Relaxed structures from a DFT study of interstitial Co in ZnS (F-43m)

They can include metastable forms and reference structures, such as a clean host or a free molecule. Learned potentials proposed many of the starting structures, and made any amorphous part.

A periodic cell (CoS64Zn64, charge +2, atomic moments summing to 2.7 μB), relaxed in r2SCAN:
129
Lattice="-10.7802 0 10.7802 0 10.7802 10.7802 -10.7802 10.7802 0" pbc="T T T"
Zn -2.702 2.702 0.009
Zn -0.106 0.106 0.105
Zn -5.312 5.312 0.087
Zn -8.094 8.094 0.176
Zn -2.701 0.01 2.701
Zn -5.386 2.697 2.696
Zn -0.011 2.701 2.701
Zn -8.085 5.387 2.724
Zn -2.697 5.385 2.697
Zn -10.787 8.088 2.728
Zn -5.389 8.083 2.725
Zn -8.089 10.786 2.729
S -4.045 4.042 4.045
S -6.739 6.736 4.048
S -9.435 9.432 4.05
S -12.13 12.127 4.046
Zn -5.306 0.092 5.306
Zn -0.089 5.31 5.31
Zn -8.085 2.725 5.387
Zn -2.696 2.697 5.385
Zn -10.779 5.395 5.395
Zn -5.393 5.392 5.393
Zn -13.452 8.091 5.391
Zn -8.086 8.085 5.4
Zn -2.726 8.083 5.388
Zn -10.782 10.78 5.394
Zn -5.396 10.777 5.396
Zn -8.092 13.451 5.392
S -6.739 4.045 6.74
S -9.436 6.736 6.74
S -4.048 6.736 6.739
S -12.128 9.434 6.742
S -6.74 9.432 6.74
S -9.437 12.125 6.742
S -14.822 12.131 6.753
S -12.132 14.82 6.754
Zn -8.09 0.181 8.089
Zn -10.788 2.728 8.088
Zn -5.388 2.725 8.084
Zn -13.453 5.391 8.091
Zn -8.086 5.4 8.086
Zn -2.725 5.388 8.084
Zn -15.997 8.088 8.087
Zn -10.776 8.086 8.087
Zn -5.401 8.085 8.086
Zn -0.178 8.092 8.091
Zn -13.452 10.787 8.086
Zn -8.087 10.775 8.087
Zn -2.729 10.786 8.088
Zn -10.787 13.451 8.087
Zn -5.392 13.451 8.091
Zn -8.088 16 8.087
S -9.435 4.046 9.435
S -12.129 6.738 9.437
S -6.739 6.736 9.436
S -9.434 9.431 9.435
S -4.049 9.432 9.435
S -12.131 12.128 9.441
S -6.741 12.125 9.438
S -14.823 14.821 9.44
S -14.805 9.453 9.455
S -17.5 12.151 9.455
S -9.454 14.803 9.454
S -12.152 17.499 9.454
Zn -8.089 2.728 10.787
Zn -10.781 5.393 10.78
Zn -5.395 5.395 10.779
Zn -13.453 8.086 10.787
Zn -8.088 8.086 10.776
Zn -2.729 8.088 10.787
Zn -16.16 10.795 10.796
Zn -10.778 10.777 10.778
Zn -5.394 10.78 10.781
Zn -13.477 13.476 10.786
Zn -8.087 13.452 10.786
Zn -10.795 16.16 10.795
S -12.13 4.043 12.129
S -9.438 6.738 12.129
S -14.823 6.751 12.134
S -12.132 9.438 12.131
S -6.741 9.434 12.128
S -20.201 12.134 12.138
S -14.824 12.13 12.133
S -9.44 12.129 12.131
S -4.046 12.127 12.129
S -17.516 14.823 12.134
S -12.132 14.821 12.133
S -6.753 14.82 12.132
S -14.826 17.514 12.133
S -12.136 20.2 12.137
S -17.5 9.452 12.153
S -9.454 17.499 12.152
Zn -8.091 5.39 13.452
Zn -10.788 8.087 13.451
Zn -5.391 8.091 13.451
Zn -13.477 10.785 13.477
Zn -8.087 10.787 13.451
Zn -16.17 13.477 13.478
Zn -10.786 13.476 13.477
Zn -13.478 16.169 13.478
S -12.134 6.752 14.822
S -14.823 9.437 14.823
S -9.456 9.453 14.804
S -17.517 12.131 14.827
S -12.133 12.13 14.824
S -6.753 12.131 14.822
S -20.203 14.823 14.826
S -14.824 14.821 14.824
S -9.44 14.821 14.823
S -17.501 17.499 14.804
S -12.133 17.514 14.826
S -14.825 20.2 14.825
Zn -8.087 8.088 15.994
Zn -10.796 10.796 16.16
Zn -13.478 13.477 16.17
Zn -16.161 16.16 16.16
S -12.154 9.453 17.5
S -14.827 12.131 17.516
S -9.455 12.152 17.499
S -17.502 14.802 17.502
S -12.134 14.824 17.516
S -20.198 17.533 17.534
S -14.805 17.499 17.501
S -17.534 20.195 17.534
Co -18.869 18.876 18.866
S -12.138 12.135 20.201
S -14.826 14.823 20.203
S -17.536 17.534 20.198
S -20.196 20.195 20.195

A periodic cell (CoS27Zn27, charge -1), relaxed in r2SCAN with forces of up to 0.14 eV/Å left:
55
Lattice="-8.0852 0 8.0852 0 8.0852 8.0852 -8.0852 8.0852 0" pbc="T T T"
Zn -5.387 2.715 2.677
Zn -10.757 8.083 2.679
Zn -5.401 8.076 2.701
S -4.037 4.039 4.043
S -6.754 6.719 4.046
S -9.423 9.429 4.041
Zn -5.331 0.071 5.333
Zn -8.088 2.69 5.4
Zn -10.795 5.391 5.408
Zn -5.377 5.402 5.388
Zn -8.081 8.085 5.388
Zn -2.696 8.072 5.403
Zn -10.76 10.799 5.393
Zn -5.402 10.781 5.406
S -6.734 4.04 6.738
S -9.434 6.734 6.743
S -12.1 9.456 6.744
S -9.442 12.176 6.681
S -4.032 6.718 6.768
S -6.751 9.423 6.754
Zn -5.399 2.691 8.091
Zn -8.084 5.392 8.089
Zn -10.792 8.076 8.096
Zn -5.383 8.086 8.083
Zn -8.112 10.732 8.116
Zn -10.808 13.429 8.15
Zn -5.444 13.505 8.06
Co -8.399 13.059 8.412
S -9.435 4.042 9.438
S -12.138 6.734 9.431
S -6.736 6.736 9.441
S -14.821 9.426 9.434
S -4.034 9.426 9.43
S -6.678 12.167 9.441
S -9.404 14.87 9.409
S -9.454 9.384 9.456
S -12.17 12.098 9.47
Zn -10.785 5.406 10.788
Zn -8.09 8.078 10.795
Zn -16.163 10.785 10.786
Zn -10.775 10.778 10.784
Zn -8.132 13.437 10.816
Zn -13.491 13.471 10.799
S -9.422 6.734 12.139
S -12.138 9.417 12.147
S -6.736 9.459 12.103
S -14.826 12.129 12.146
S -12.104 14.819 12.107
S -9.462 12.107 12.177
Zn -16.141 13.503 13.53
S -14.748 14.913 14.749
S -9.433 9.427 14.826
S -12.139 12.132 14.828
Zn -16.144 16.149 16.146
Zn -10.785 10.785 16.165

A periodic cell (CoS27Zn27, charge -1), relaxed in r2SCAN with forces of up to 0.14 eV/Å left:
55
Lattice="-8.0852 0 8.0852 0 8.0852 8.0852 -8.0852 8.0852 0" pbc="T T T"
Zn -5.436 2.716 2.744
Zn -2.687 5.346 2.675
Zn -5.391 8.051 2.702
Zn -8.079 10.724 2.677
S -6.723 6.68 4.047
S -9.44 9.375 4.011
S -4.039 4.027 4.059
Zn -10.774 10.717 5.347
Zn -5.363 5.377 5.424
Zn -8.074 8.057 5.362
Zn -5.384 10.732 5.371
Zn -8.111 13.448 5.414
S -6.722 3.997 6.747
S -9.423 6.697 6.723
S -4.103 6.787 6.719
S -12.12 9.381 6.721
S -6.743 9.399 6.727
S -9.427 12.016 6.699
Co -2.305 7.537 7.781
Zn -8.084 5.349 8.078
Zn -10.773 8.048 8.075
Zn -5.381 8.083 8.103
Zn -13.478 10.72 8.084
Zn -8.08 10.739 8.067
Zn -2.716 10.728 8.09
Zn -10.778 13.352 8.062
Zn -5.368 13.431 8.068
S -9.429 3.99 9.426
S -12.123 6.694 9.427
S -6.731 6.69 9.421
S -14.821 9.361 9.407
S -9.423 9.389 9.425
S -12.127 12.057 9.422
S -6.743 12.097 9.415
S -4.113 9.475 9.483
S -9.39 14.798 9.513
Zn -2.716 8.054 10.696
Zn -8.063 8.05 10.757
Zn -10.779 10.735 10.785
Zn -13.471 13.431 10.767
Zn -8.071 13.435 10.773
S -9.392 6.672 12.067
S -12.1 9.369 12.131
S -6.751 9.388 12.145
S -14.826 12.078 12.116
S -9.416 12.069 12.124
S -12.113 14.77 12.1
Zn -10.702 8.002 13.448
Zn -13.443 16.122 13.437
Zn -8.09 10.737 13.504
Zn -10.77 13.432 13.453
S -9.456 9.435 14.839
S -12.123 12.081 14.803
S -14.754 14.754 14.773
Zn -16.119 16.072 16.116

A periodic cell (CoS27Zn27, charge -1), relaxed in r2SCAN with forces of up to 0.16 eV/Å left:
55
Lattice="-8.0852 0 8.0852 0 8.0852 8.0852 -8.0852 8.0852 0" pbc="T T T"
Zn -2.654 0.078 2.65
Zn -5.396 2.722 2.687
S -4.037 4.054 4.041
S -6.745 6.737 4.038
S -9.413 9.455 4.056
Zn -5.371 0.07 5.376
Zn -8.104 2.736 5.383
Zn -2.687 2.72 5.398
Zn -5.39 5.405 5.389
Zn -8.107 8.065 5.401
Zn -5.395 10.651 5.379
Zn -8.027 13.436 5.447
S -6.739 4.061 6.744
S -9.458 6.724 6.727
S -4.036 6.736 6.747
S -6.754 9.365 6.758
S -12.116 9.473 6.761
S -9.439 12.131 6.767
Zn -5.446 13.445 8.03
Zn -8.074 0.042 8.07
Zn -10.775 2.708 8.082
Zn -5.381 2.739 8.112
Zn -8.091 5.424 8.099
Zn -10.787 8.08 8.085
Zn -5.398 8.064 8.112
Zn -8.072 10.777 8.074
Zn -10.78 13.482 8.103
S -9.434 4.049 9.43
S -12.149 6.712 9.405
S -14.809 9.443 9.437
S -9.432 9.423 9.439
S -4.051 9.462 9.412
S -6.762 12.133 9.439
S -9.414 14.848 9.416
S -6.716 6.72 9.47
S -12.117 12.156 9.465
Zn -8.098 2.697 10.764
Zn -10.771 5.419 10.773
Zn -13.468 8.067 10.756
Zn -8.082 8.076 10.789
Zn -10.787 10.783 10.788
Zn -8.1 13.484 10.778
Zn -13.436 13.489 10.906
S -12.109 9.375 12.113
S -6.754 9.47 12.117
S -14.857 12.117 12.057
S -9.457 12.154 12.12
S -12.081 14.961 12.089
S -9.398 6.708 12.156
Zn -10.882 13.493 13.435
Zn -10.753 8.064 13.468
Co -13.64 12.966 13.623
S -9.437 9.448 14.809
S -12.07 12.137 14.847
S -14.8 14.922 14.803

A periodic cell (CoS27Zn27, charge +1, atomic moments summing to 2 μB), relaxed in r2SCAN:
55
Lattice="-8.0852 0 8.0852 0 8.0852 8.0852 -8.0852 8.0852 0" pbc="T T T"
Zn -2.695 2.694 0.002
Zn -2.695 0.014 2.68
Zn -5.381 2.698 2.683
Zn -8.082 5.393 2.697
Zn -2.698 5.379 2.685
Zn -5.393 8.084 2.697
S -4.048 4.04 4.041
S -6.739 6.735 4.037
S -9.428 9.423 4.038
Zn -2.694 2.696 5.35
Zn -5.396 5.397 5.383
Zn -8.082 8.083 5.385
Zn -2.697 8.095 5.399
Zn -13.372 8.19 5.493
Zn -8.189 13.378 5.489
S -6.738 4.04 6.728
S -9.428 6.729 6.731
S -4.047 6.732 6.73
S -6.736 9.424 6.731
S -12.081 9.473 6.785
S -9.472 12.077 6.778
Zn -5.43 2.698 8.086
Zn -8.093 5.38 8.081
Zn -2.695 5.427 8.082
Zn -10.781 8.044 8.082
Zn -5.383 8.094 8.081
Zn -0.016 8.098 8.085
Zn -8.046 10.78 8.084
S -9.434 4.039 9.427
S -12.131 6.729 9.434
S -14.825 9.422 9.433
S -4.046 9.428 9.428
S -9.478 9.468 9.384
S -12.083 12.078 9.389
S -6.735 12.127 9.433
S -9.429 14.816 9.436
S -6.739 6.733 9.459
Zn -8.182 8.185 10.684
Zn -13.376 13.376 10.675
Zn -8.097 2.696 10.766
Zn -10.78 10.78 10.816
S -9.403 6.732 12.123
Co -6.725 6.736 12.142
S -12.13 9.423 12.128
S -6.735 9.398 12.127
S -9.432 12.127 12.128
S -14.824 12.152 12.124
S -12.157 14.818 12.123
Zn -13.466 10.781 13.483
Zn -8.097 10.782 13.483
Zn -10.783 13.466 13.485
S -9.435 9.43 14.819
S -12.125 12.117 14.823
S -14.823 14.82 14.792
Zn -13.464 13.465 16.168

A periodic cell (CoS27Zn27, charge +2, net moment 3 μB), relaxed in HSE06 with forces of up to 0.10 eV/Å left:
55
Lattice="-8.0852 0 8.0852 0 8.0852 8.0852 -8.0852 8.0852 0" pbc="T T T"
Zn -0.097 0.099 0.096
Zn -2.647 2.65 0.079
Zn -5.403 5.404 0.185
Zn -2.628 0.096 2.632
Zn -0.079 2.647 2.643
Zn -5.393 2.723 2.72
Zn -8.088 5.402 2.724
Zn -2.726 5.391 2.724
Zn -5.404 8.085 2.726
S -6.745 6.737 4.049
S -4.064 4.054 4.068
S -9.431 9.435 4.08
Zn -5.403 0.189 5.404
Zn -8.089 2.72 5.406
Zn -2.722 2.721 5.397
Zn -10.621 5.407 5.403
Zn -5.407 5.408 5.41
Zn -0.185 5.407 5.405
Zn -8.075 8.073 5.401
Zn -2.723 8.085 5.405
Zn -5.404 10.623 5.405
S -6.744 4.037 6.745
S -4.044 6.738 6.749
S -9.425 6.765 6.78
S -6.773 9.422 6.774
S -12.123 9.461 6.773
S -9.462 12.114 6.767
Zn -5.406 2.722 8.091
Zn -8.073 5.395 8.076
Zn -2.72 5.401 8.087
Zn -10.788 8.106 8.108
Zn -5.4 8.075 8.075
Zn -8.105 10.788 8.107
S -9.439 4.073 9.441
S -6.776 6.769 9.429
S -9.44 9.433 9.441
S -4.076 9.432 9.436
S -12.119 12.113 9.436
S -9.447 14.814 9.449
S -12.12 6.762 9.469
S -14.819 9.439 9.455
S -6.766 12.117 9.467
Zn -5.405 5.404 10.62
Zn -8.108 8.108 10.789
Zn -10.779 10.778 10.781
S -9.468 6.761 12.119
S -12.118 9.427 12.123
S -6.766 9.463 12.121
S -9.434 12.113 12.124
S -14.82 12.143 12.157
S -12.15 14.813 12.15
Co -13.49 13.502 13.488
S -9.455 9.443 14.822
S -12.152 12.144 14.819
S -14.823 14.816 14.829

A periodic cell (CoS27Zn27, charge +1, net moment 2 μB), relaxed in HSE06:
55
Lattice="-8.0852 0 8.0852 0 8.0852 8.0852 -8.0852 8.0852 0" pbc="T T T"
Zn -0.001 0.004 0.004
Zn -2.685 2.684 0
Zn -5.388 2.701 2.701
Zn -8.088 5.399 2.688
Zn -2.699 5.389 2.702
Zn -10.766 8.085 2.686
Zn -5.397 8.086 2.689
Zn -8.083 10.77 2.687
S -4.041 4.036 4.043
S -6.733 6.726 4.043
S -9.438 9.434 4.044
Zn -8.086 2.687 5.401
Zn -2.7 2.703 5.39
Zn -5.384 5.386 5.386
Zn -8.086 8.086 5.351
Zn -2.689 8.086 5.401
Zn -10.671 5.5 5.498
Zn -5.495 10.673 5.5
S -6.731 4.035 6.736
S -4.04 6.726 6.738
S -12.131 9.43 6.734
S -9.432 12.127 6.735
S -9.379 6.784 6.795
S -6.788 9.376 6.79
Zn -8.088 5.346 8.087
Zn -10.822 8.087 8.089
Zn -5.348 8.089 8.086
Zn -13.483 10.772 8.088
Zn -8.087 10.819 8.089
Zn -10.771 13.483 8.088
Zn -5.399 13.484 8.084
S -9.438 4.033 9.442
S -12.131 6.727 9.438
S -6.793 6.787 9.377
S -14.819 9.426 9.435
S -9.385 9.377 9.389
S -4.038 9.432 9.442
S -6.734 12.127 9.439
S -9.43 14.816 9.432
S -12.132 12.125 9.474
Zn -5.5 5.506 10.673
Zn -10.677 10.68 10.677
Zn -8.086 8.087 10.823
S -9.435 6.728 12.135
S -6.732 9.431 12.134
S -12.127 9.464 12.13
S -14.784 12.119 12.128
Co -12.14 12.144 12.131
S -9.469 12.122 12.133
S -12.125 14.783 12.129
Zn -16.164 13.485 13.486
Zn -13.487 16.168 13.487
S -9.431 9.425 14.824
S -12.123 12.121 14.789
S -14.825 14.82 14.83

A periodic cell (CoS27Zn27, net moment 1 μB), relaxed in HSE06 with forces of up to 0.15 eV/Å left:
55
Lattice="-8.0852 0 8.0852 0 8.0852 8.0852 -8.0852 8.0852 0" pbc="T T T"
S -4.057 4.048 4.037
S -6.737 6.751 4.015
S -9.434 9.432 4.019
Zn -2.669 2.709 5.374
Zn -5.386 5.44 5.377
Zn -0.013 5.362 5.364
Zn -8.084 8.097 5.366
Co -5.639 2.163 5.606
S -6.731 4.089 6.719
S -9.426 6.734 6.716
S -4.029 6.752 6.729
S -6.734 9.429 6.718
S -9.43 12.13 6.733
S -12.038 9.46 6.775
Zn -8.104 5.394 8.084
Zn -2.689 5.402 8.071
Zn -10.766 8.052 8.093
Zn -5.383 8.099 8.069
Zn -13.463 10.798 8.098
Zn -8.081 10.782 8.064
Zn -5.383 13.447 8.075
S -9.446 4.036 9.426
S -12.136 6.722 9.42
S -6.735 6.735 9.408
S -14.819 9.437 9.415
S -9.427 9.423 9.409
S -4.031 9.435 9.416
S -12.117 12.138 9.421
S -6.747 12.131 9.414
S -9.422 14.839 9.408
Zn -8.122 8.045 10.748
Zn -5.392 10.788 10.734
Zn -8.087 2.691 10.758
Zn -10.789 5.393 10.77
Zn -5.396 5.384 10.751
Zn -13.471 8.1 10.758
Zn -2.697 8.089 10.763
Zn -10.77 10.783 10.753
Zn -8.086 13.486 10.757
S -6.795 9.449 12.011
S -9.443 6.719 12.123
S -12.12 9.437 12.105
S -14.821 12.118 12.103
S -9.432 12.134 12.102
S -12.112 14.789 12.094
Zn -8.11 10.784 13.445
Zn -10.779 8.097 13.456
Zn -13.473 10.779 13.452
Zn -10.772 13.466 13.459
Zn -13.489 16.014 13.456
S -9.432 9.431 14.806
S -12.123 12.117 14.8
S -14.843 14.755 14.824
Zn -8.067 8.095 16.135
Zn -10.779 10.775 16.147

A periodic cell (CoS27Zn27, charge -1), relaxed in HSE06 with forces of up to 0.10 eV/Å left:
55
Lattice="-8.0852 0 8.0852 0 8.0852 8.0852 -8.0852 8.0852 0" pbc="T T T"
S -4.007 4.011 4.013
S -6.717 6.691 4.009
S -9.391 9.398 4.013
Zn -5.365 0.01 5.358
Zn -10.65 5.398 5.356
Zn -5.362 5.362 5.366
Zn -8.06 8.041 5.364
Zn -5.414 10.591 5.419
Zn -10.743 10.756 5.367
S -6.711 4.008 6.716
S -9.403 6.741 6.742
S -4.006 6.69 6.723
S -12.084 9.399 6.711
S -9.378 12.09 6.699
S -6.762 9.37 6.765
Zn -13.431 10.748 8.048
Zn -10.72 13.43 8.043
Zn -13.437 5.378 8.066
Zn -8.06 5.371 8.061
Zn -5.357 8.047 8.064
Zn -10.693 8.139 8.128
Zn -8.137 10.706 8.135
S -12.094 12.109 9.334
S -9.398 4.002 9.405
S -12.079 6.711 9.395
S -6.738 6.744 9.4
S -14.781 9.392 9.401
S -4.004 9.4 9.399
S -6.699 12.086 9.382
S -9.394 14.795 9.399
S -9.501 9.505 9.502
Zn -10.744 5.372 10.746
Zn -5.359 5.396 10.651
Zn -13.443 8.02 10.732
Zn -8.129 8.137 10.692
Zn -16.123 10.742 10.739
Zn -5.364 10.757 10.745
Zn -8.038 13.432 10.72
Zn -10.742 16.143 10.748
Zn -11.524 11.451 11.527
S -14.86 12.158 12.047
S -9.397 6.714 12.085
S -12.138 9.267 12.137
S -6.714 9.405 12.083
S -9.329 12.113 12.093
S -12.114 14.844 12.108
Co -12.979 12.779 12.993
Zn -8.066 5.38 13.435
Zn -10.734 8.024 13.447
Zn -8.048 10.752 13.433
S -9.396 9.393 14.784
S -14.796 14.81 14.797
S -12.044 12.155 14.867
Zn -10.733 10.744 16.127
Zn -16.141 16.155 16.142

A periodic cell (CoS27Zn27, charge -3), relaxed in HSE06:
55
Lattice="-8.0852 0 8.0852 0 8.0852 8.0852 -8.0852 8.0852 0" pbc="T T T"
Zn -5.441 5.434 0.029
Zn -2.66 0.085 2.666
S -4.014 4.006 4.018
S -6.711 6.72 4.006
S -9.353 9.442 4.023
Zn -5.364 5.38 5.364
Zn -0.039 5.429 5.429
Zn -8.114 7.999 5.382
Zn -5.393 10.469 5.397
Zn -10.736 10.749 5.383
S -6.703 4.016 6.707
S -9.45 6.608 6.656
S -4.005 6.718 6.715
S -12.084 9.382 6.711
S -9.396 12.091 6.732
S -6.775 9.283 6.785
Zn -10.677 8.052 8.05
Zn -13.408 10.764 8.026
Zn -10.706 13.48 8.028
Zn -8.091 0.098 8.084
Zn -8.056 5.387 8.067
Zn -5.375 7.997 8.125
Zn -8.121 10.69 8.116
S -11.978 12.047 9.194
S -9.413 4.024 9.42
S -12.096 6.736 9.4
S -9.429 9.368 9.43
S -4.014 9.444 9.36
S -14.786 9.477 9.436
S -6.732 12.087 9.392
S -9.401 14.863 9.404
S -6.643 6.604 9.466
Zn -13.453 8.048 10.716
Zn -8.051 8.049 10.675
Zn -5.381 10.752 10.734
Zn -8.02 13.482 10.702
Zn -10.757 5.397 10.751
Zn -16.081 10.878 10.824
Zn -13.233 13.309 10.783
Zn -11.521 11.47 11.526
S -9.19 12.059 11.981
S -9.406 6.736 12.095
S -12.082 9.202 12.076
S -6.712 9.383 12.081
S -12.081 15.037 12.089
S -14.958 12.199 12.246
Co -12.948 12.569 12.97
Zn -10.767 13.316 13.248
Zn -10.724 8.051 13.45
Zn -8.025 10.768 13.405
Zn -5.374 8.085 13.456
S -9.436 9.48 14.779
S -14.862 14.898 14.854
S -12.235 12.208 14.971
Zn -10.817 10.878 16.085

A periodic cell (CoS27Zn27, charge -2, net moment 1 μB), relaxed in HSE06 with forces of up to 0.13 eV/Å left:
55
Lattice="-8.0852 0 8.0852 0 8.0852 8.0852 -8.0852 8.0852 0" pbc="T T T"
Zn -5.393 5.419 0.049
Zn -2.652 0.031 2.654
S -4.003 4.003 4.011
S -6.708 6.713 4.012
S -9.381 9.415 4.018
Zn -5.372 0.034 5.37
Zn -5.357 5.37 5.359
Zn -0.049 5.417 5.39
Zn -8.097 8.011 5.377
Zn -5.405 10.528 5.399
Zn -10.738 10.754 5.38
S -6.704 4.018 6.708
S -9.435 6.646 6.679
S -4.009 6.712 6.712
S -12.081 9.392 6.717
S -9.386 12.093 6.722
S -6.765 9.312 6.772
Zn -13.416 10.766 8.028
Zn -10.718 13.463 8.026
Zn -8.064 0.033 8.059
Zn -8.054 5.383 8.063
Zn -5.371 8.009 8.103
Zn -10.669 8.083 8.071
Zn -8.12 10.692 8.118
S -12.017 12.067 9.236
S -9.407 4.011 9.411
S -6.666 6.641 9.447
S -12.082 6.744 9.409
S -14.777 9.431 9.407
S -4.013 9.419 9.386
S -6.721 12.09 9.387
S -9.389 14.826 9.393
S -9.444 9.415 9.451
Zn -10.749 5.385 10.748
Zn -13.447 8.046 10.738
Zn -8.067 8.078 10.671
Zn -5.375 10.758 10.74
Zn -13.286 13.357 10.744
Zn -8.023 13.463 10.718
Zn -16.127 10.778 10.761
Zn -11.537 11.512 11.538
S -9.239 12.079 12.025
S -9.411 6.743 12.085
S -12.115 9.257 12.11
S -6.716 9.397 12.081
S -14.985 12.177 12.133
S -12.099 14.989 12.104
Co -13.02 12.709 13.031
Zn -10.737 13.369 13.298
Zn -10.743 8.05 13.444
Zn -8.029 10.771 13.415
S -9.408 9.435 14.775
S -14.813 14.832 14.814
S -12.126 12.188 14.988
Zn -10.761 10.782 16.126

A periodic cell (CoS27Zn27, charge -3, net moment 2 μB), relaxed in HSE06 with forces of up to 0.17 eV/Å left:
55
Lattice="-8.0852 0 8.0852 0 8.0852 8.0852 -8.0852 8.0852 0" pbc="T T T"
Zn -5.396 5.42 0.045
Zn -2.654 0.02 2.658
S -4.006 4.015 4.011
S -6.706 6.709 4.009
S -9.384 9.411 4.02
Zn -5.378 0.037 5.375
Zn -5.36 5.368 5.367
Zn -0.048 5.418 5.393
Zn -8.091 8.017 5.37
Zn -5.386 10.538 5.381
Zn -10.743 10.755 5.373
S -6.707 4.014 6.71
S -9.434 6.661 6.684
S -4.006 6.713 6.713
S -12.081 9.394 6.716
S -9.392 12.091 6.716
S -6.757 9.325 6.762
Zn -13.424 10.761 8.026
Zn -10.719 13.461 8.025
Zn -8.066 0.02 8.061
Zn -8.053 5.379 8.062
Zn -5.366 8.017 8.1
Zn -10.68 8.089 8.076
Zn -8.111 10.704 8.11
S -12.024 12.066 9.237
S -9.403 4.013 9.408
S -12.087 6.736 9.408
S -6.674 6.657 9.445
S -14.779 9.426 9.406
S -9.437 9.424 9.439
S -4.013 9.413 9.39
S -6.715 12.092 9.394
S -9.396 14.815 9.399
Zn -10.744 5.381 10.745
Zn -13.456 8.037 10.728
Zn -8.074 8.087 10.678
Zn -5.37 10.758 10.745
Zn -13.302 13.364 10.733
Zn -8.023 13.463 10.718
Zn -16.129 10.776 10.758
Zn -11.544 11.506 11.546
S -9.237 12.078 12.031
S -9.407 6.738 12.087
S -12.109 9.232 12.105
S -6.716 9.398 12.082
S -14.985 12.182 12.128
S -12.108 14.982 12.113
Co -13.012 12.723 13.023
Zn -10.726 13.375 13.312
Zn -8.027 10.765 13.424
Zn -10.731 8.04 13.455
S -9.408 9.431 14.778
S -14.812 14.83 14.81
S -12.122 12.19 14.988
Zn -10.757 10.779 16.131

A periodic cell (CoS27Zn27, charge -1, net moment 2 μB), relaxed in HSE06:
55
Lattice="-8.0852 0 8.0852 0 8.0852 8.0852 -8.0852 8.0852 0" pbc="T T T"
Zn -5.407 5.401 0.06
Zn -2.631 0.028 2.627
S -4.012 4.006 4.012
S -6.709 6.706 4.015
S -9.393 9.413 4.022
Zn -5.379 0.053 5.381
Zn -5.362 5.364 5.364
Zn -0.056 5.391 5.399
Zn -8.072 8.031 5.37
Zn -5.377 10.537 5.352
Zn -10.755 10.759 5.379
S -6.707 4.009 6.714
S -9.418 6.684 6.71
S -4.014 6.704 6.715
S -12.08 9.393 6.724
S -9.397 12.079 6.73
S -6.751 9.344 6.759
Zn -13.428 10.752 8.032
Zn -10.727 13.452 8.027
Zn -8.058 0.008 8.051
Zn -8.042 5.374 8.054
Zn -5.371 8.023 8.08
Zn -10.688 8.103 8.102
Zn -8.123 10.689 8.124
S -12.031 12.058 9.264
S -9.407 4.021 9.402
S -12.088 6.722 9.404
S -6.695 6.671 9.438
S -14.789 9.42 9.404
S -4.021 9.416 9.39
S -6.727 12.081 9.4
S -9.39 14.808 9.388
S -9.462 9.438 9.468
Zn -13.323 13.4 10.641
Zn -8.068 2.675 10.737
Zn -13.454 8.036 10.733
Zn -8.096 8.098 10.688
Zn -8.022 13.461 10.722
Zn -10.758 5.382 10.758
Zn -5.381 10.757 10.756
Zn -11.531 11.52 11.543
S -9.254 12.07 12.034
S -9.401 6.722 12.09
S -12.104 9.264 12.098
S -6.724 9.394 12.086
S -12.094 14.984 12.108
S -14.938 12.087 12.191
Co -12.953 12.918 12.996
Zn -10.605 13.429 13.322
Zn -10.741 8.033 13.449
Zn -8.03 10.755 13.432
S -9.408 9.419 14.782
S -14.801 14.807 14.796
S -12.197 12.102 14.943
Zn -10.743 10.759 16.144

A periodic cell (CoS27Zn27, charge +2, net moment 3 μB), relaxed in DD-RSH-CAM:
55
Lattice="-8.0852 0 8.0852 0 8.0852 8.0852 -8.0852 8.0852 0" pbc="T T T"
Zn -0.084 0.084 0.085
Zn -2.649 2.649 0.069
Zn -5.409 5.409 0.202
Zn -2.638 0.081 2.64
Zn -0.073 2.646 2.649
Zn -5.4 2.72 2.722
Zn -8.082 5.408 2.723
Zn -2.721 5.397 2.723
Zn -5.411 8.08 2.725
S -4.051 4.046 4.055
S -6.746 6.739 4.064
S -9.445 9.442 4.074
Zn -5.405 0.207 5.405
Zn -8.084 2.722 5.411
Zn -2.719 2.719 5.402
Zn -10.606 5.404 5.398
Zn -5.4 5.395 5.402
Zn -0.202 5.407 5.409
Zn -8.083 8.083 5.396
Zn -2.724 8.081 5.412
Zn -5.402 10.61 5.401
S -4.061 6.739 6.749
S -6.747 4.054 6.751
S -9.421 6.766 6.774
S -6.767 9.417 6.771
S -12.112 9.459 6.781
S -9.463 12.111 6.778
Zn -5.409 2.72 8.085
Zn -8.086 5.392 8.086
Zn -2.722 5.408 8.085
Zn -10.778 8.104 8.11
Zn -5.393 8.083 8.085
Zn -8.104 10.778 8.106
S -9.448 4.064 9.449
S -6.772 6.767 9.421
S -14.816 9.44 9.45
S -9.446 9.444 9.448
S -4.07 9.445 9.447
S -12.116 12.11 9.425
S -9.444 14.811 9.447
S -12.115 6.771 9.469
S -6.775 12.111 9.465
Zn -5.397 5.404 10.606
Zn -8.108 8.105 10.778
Zn -10.786 10.782 10.787
S -9.466 6.773 12.117
S -12.118 9.416 12.12
S -6.78 9.46 12.114
S -14.833 12.138 12.144
S -9.422 12.111 12.118
S -12.141 14.831 12.144
Co -13.49 13.494 13.49
S -9.446 9.441 14.817
S -12.143 12.138 14.836
S -14.835 14.831 14.837
